When chromium niobate [C2/m] is calculated with r²SCAN+U, the formation enthalpy is -2.8 eV/atom.
We ran r2SCAN on τ-manganese aluminum [P4/mmm] and found that its formation enthalpy is -0.3 eV/atom. Measurements on MnAl (phase not stated) find a formation enthalpy of -43.4 kJ/mol.
When Ba₂Mn₂Bi₂O [P6₃/mmc] is calculated with r²SCAN+rVV10, the formation enthalpy is -1.3 eV/atom.
We ran r2SCAN on SmPO4 [P6422] and found that its formation enthalpy is -3.2 eV/atom. Measurements on SmPO4 (monazite, P21/c) find a formation enthalpy of -1966 kJ/mol (powder, 298.15 K, high temperature drop solution calorimetry).